Computed values

Calculations on La2Ti2O7 (space group Cmc21) with SevenNet-l3i5+D3(BJ) (machine-learned potential) (remark: without LO-TO splitting) yield a top zone-centre optical mode of 784 cm-1.
With SevenNet-l3i5 (machine-learned potential), we obtain for KLaIrO$_4$ (space group I4mm) (remark: without LO-TO splitting) a top zone-centre optical mode of 561 cm-1.
With PBEsol, we obtain for Al$_2$CS (space group P3m1) (remark: without LO-TO splitting) a top zone-centre optical mode of 729 cm-1.
Calculations on Al2PSb (space group R3m) (at 1 GPa) with MACE-MPA-0 (machine-learned potential) (remark: without LO-TO splitting) yield a top zone-centre optical mode of 416 cm-1.
With PBEsol, we obtain for β-Ge3N4 (space group P63/m) (+0.75% biaxial strain in the (0001) plane) (remark: without LO-TO splitting) a top zone-centre optical mode of 878 cm-1. Measurements on unstrained Ge3N4 (Fd-3m) find a highest zone-centre phonon of 856 cm⁻¹ (powder, Raman spectroscopy).
With MACE-MPA-0+D3(BJ) (machine-learned potential), we obtain for Sc$_3$GaAlN$_5$ (space group I4mm) (remark: without LO-TO splitting) a top zone-centre optical mode of 701 cm-1.
Calculations on Ga2NP (space group P3m1) with MACE-MPA-0 (machine-learned potential) (remark: without LO-TO splitting) yield a top zone-centre optical mode of 383 cm-1.
Calculations on TaNbV2N4 (space group Pmm2) with PET-OMat-S (machine-learned potential) (remark: without LO-TO splitting) yield a top zone-centre optical mode of 707 cm-1.
With LDA, we obtain for InSe (space group I4/mcm) (remark: without LO-TO splitting) a top zone-centre optical mode of 234 cm-1. When InSe (gamma (layered), R3m) is measured, the highest zone-centre phonon is 227 cm⁻¹ (Raman).
With PBEsol, we obtain for rutile SnO2 (space group P42/mnm) (remark: without LO-TO splitting) a top zone-centre optical mode of 733 cm-1. As measured, it has a highest zone-centre phonon of 776 cm⁻¹ (rutile, B2g Raman).
With MACE-MPA-0 (machine-learned potential), we obtain for CdVO$_3$ (space group Cmmm) (remark: without LO-TO splitting) a top zone-centre optical mode of 840 cm-1.
Calculations on Ga$_2$S$_2$Te (space group I4$_1$md) (+2.4% (001) biaxial strain) with PBEsol (remark: without LO-TO splitting) yield a top zone-centre optical mode of 370 cm-1.
With PBEsol, we obtain for RbKS$_3$ (space group Cmc2$_1$) (uniaxially strained by +1.5% along [001]) (remark: without LO-TO splitting) a top zone-centre optical mode of 457 cm-1.
Calculations on a sheet of Al2SeS (+3% biaxial strain in its plane) with PBEsol (remark: without LO-TO splitting) yield a top zone-centre optical mode of 459 cm-1.
With PBE, we obtain for FeSi-type OsSi (space group P2$_1$3) (remark: without LO-TO splitting) a top zone-centre optical mode of 469 cm-1.
Calculations on Fe7Co (space group P2/m) with MEAM (force field) (remark: without LO-TO splitting) yield a top zone-centre optical mode of 296 cm-1.
With vdW-DF, we obtain for hcp Co (space group P63/mmc) (remark: without LO-TO splitting) a top zone-centre optical mode of 197 cm-1.
Calculations on TiGeO$_4$ (space group Cmmm) with r2SCAN (remark: without LO-TO splitting) yield a top zone-centre optical mode of 826 cm-1.
Calculations on WMoSTe$_3$ (space group P3m1) (+1% (0001) biaxial strain) with rev-vdW-DF2 (remark: without LO-TO splitting) yield a top zone-centre optical mode of 385 cm-1.
With PBEsol, we obtain for Co$_2$P (space group Fm-3m) (remark: without LO-TO splitting) a top zone-centre optical mode of 418 cm-1.
With MACE-MPA-0 (machine-learned potential), we obtain for Sr$_2$HfPbO$_6$ (space group P4/mmm) (remark: without LO-TO splitting) a top zone-centre optical mode of 714 cm-1.
With PBEsol, we obtain for AsTaO$_4$ (space group Cmmm) (at the lattice parameters of SbTaO$_4$) (remark: without LO-TO splitting) a top zone-centre optical mode of 652 cm-1.
With PBEsol, we obtain for SnSi$_3$O$_8$ (space group P3m1) (remark: without LO-TO splitting) a top zone-centre optical mode of 1205 cm-1.
Calculations on HfZrGe$_2$O$_8$ (space group Cm) (at the lattice parameters of HfZrTi$_2$O$_8$) with r2SCAN (remark: without LO-TO splitting) yield a top zone-centre optical mode of 818 cm-1.